First-principles data

Within optB88-vdW, cubic perovskite NbSrO3 (Pm-3m, No. 221) is found to have an electronic density of states near the Fermi level (within about 0.4 eV) of 0.240 states/eV per atom.

Within PET-MAD-S 1.6 (machine-learned potential), LuB2C2 (P4/mbm, No. 127) is found to have a Hill-averaged shear modulus G_H of 100.5 GPa, a Hill Young's modulus E_H of 251.1 GPa, a C11 of 433.2 GPa, a C12 of 200.8 GPa, a C13 of 44.55 GPa and a C33 of 213.1 GPa.

Within PBE, a (001) slab of Bi2Fe2CuAu (≈8 Å thick, Bi → Sb substitution at the outermost Bi sites) is found to have a mean NN distance of 2.700 angstrom, a thickness between the outermost atoms of 4.725 angstrom and a nearest-neighbour separation between a substitutional atom and the host film of 2.786 angstrom.

Within PBE, CaF2 (Fm-3m) is found to have a calculated bandgap energy of 7.37 eV. When it is measured, the band gap is 11.8 eV.

LaSi2TaO8(100) (I-4m2, No. 119) (10.3 Å thin film) was studied in PBE, where its conduction band minimum below the vacuum level equals 4.01 eV.

Within PET-MAD-S 1.6 (machine-learned potential), B substituting for C in Si2CGe (P3m1) (1 in 9) is found to have a substitution energy of -1.11 eV.

Within PET-OMAD-S (machine-learned potential), a B(C) center in NbC (I4/mmm, No. 139) (+1.6% biaxial strain in the (001) plane, 1/16 doping) is found to have a substitution energy of -0.05 eV.

Within vdW-DF-cx, SnPbSSe(11-20) (R3m, No. 160) (4.2 Å thin film) (remark: doubtful: it includes the strain energy of another functional's geometry) is found to have a surface energy σ of 0.36 J/m2.

ordered ZnS0.5Se0.5(11-20) (R3m, No. 160) (5.9 Å thin film) was studied in PET-MAD-S 1.6 (machine-learned potential), where its surface energy σ equals 0.51 J/m2.

Within LDA, a Sb(Te) center in ordered GaTe0.5Se0.5 (P-6m2, No. 187) (site fraction 1/8) (remark: doubtful: it includes the strain energy of another functional's geometry) is found to have a substitution energy of 1.10 eV.

Within PBEsol, a Ti(Zr) center in ZnNi4Zr (F-43m, No. 216) (site fraction 1/4) is found to have a substitution energy of 0.68 eV.

ordered MgAl0.25In0.75 (R-3m, No. 166) was studied in LDA, where its formation energy equals -0.07 eV per atom.

A neutral O(i) center in tetragonal perovskite TiBaO3 (cell size N_atoms = 30) was studied in HSE06, where its calculated maximum gap around the Fermi energy equals 3.445 eV and its calculated gap between the highest occupied and lowest unoccupied levels equals 3.445 eV. Measurements on undoped TiBaO3 (tetragonal, P4mm) find a band gap of 3.2 eV.

Within PBE, ordered Cd0.5Zn0.5Te (P3m1, No. 156) is found to have a formation energy of -0.44 eV per atom.

Within PBE, CoVSi(110) (F-43m, No. 216) (3.8 Å thin film) is found to have a mean NN distance of 2.198 angstrom, a film thickness t from the outermost nuclear positions of 1.935 angstrom and a shortest nearest-neighbor distance of 2.134 angstrom.

Bi substituting for Sb (next to 6 Te) in GeSb2STe3 (R3m) (1 in 8) was studied in rev-vdW-DF2, where its substitution energy equals -0.18 eV.

A neutral V(Li) center (next to 4 Fe and 5 P) in Fe3MoLi4P4 (Amm2, No. 38) (vs. pure elements, 24 atoms/cell) was studied in SevenNet-l3i5 (machine-learned potential), where its formation enthalpy equals 1.55 eV.

Within PBE, zinc-blende ZnO(110) (4.9 Å thin film) is found to have a conduction band minimum below the vacuum level of 4.39 eV. In experiments on ZnO (wurtzite, P63mc), the electron affinity is 4.35 eV.

Within PBE, TiHf2N3 (Immm, No. 71) (remark: doubtful: it includes the strain energy of another functional's geometry) is found to have a formation energy of -1.80 eV per atom.

Within SevenNet-0 (machine-learned potential), Ti2HfN2O (I4mm, No. 107) is found to have a C11 of 404.1 GPa, a C12 of 323.5 GPa, a C13 of 152.1 GPa, a C33 of 427.9 GPa and a C44 of -8.06 GPa.

Within revPBE, a neutral Ga-on-In antisite in Cu2InGaS4 (I-4) (32-atom cell, from the pure elements) (remark: doubtful: it includes the strain energy of another functional's geometry) is found to have a formation enthalpy of -0.34 eV.

A neutral Tl(i) center in B2 TlMg (Pm-3m, No. 221) (32-atom simulation cell, Tl-rich chemical potentials) was studied in PET-MAD-S 1.6 (machine-learned potential), where its formation enthalpy equals 1.76 eV.

Within PET-OMAD-S (machine-learned potential), ordered LiMg0.5Zn0.5Ag2 (R-3m, No. 166) is found to have an atomic volume of 15.7 A^3/atom.

Within PET-OMAD-S (machine-learned potential), rock-salt InN (Fm-3m) is found to have a bulk modulus B of 172 GPa. Experiment gives InN (Fm-3m) a bulk modulus of 170 GPa.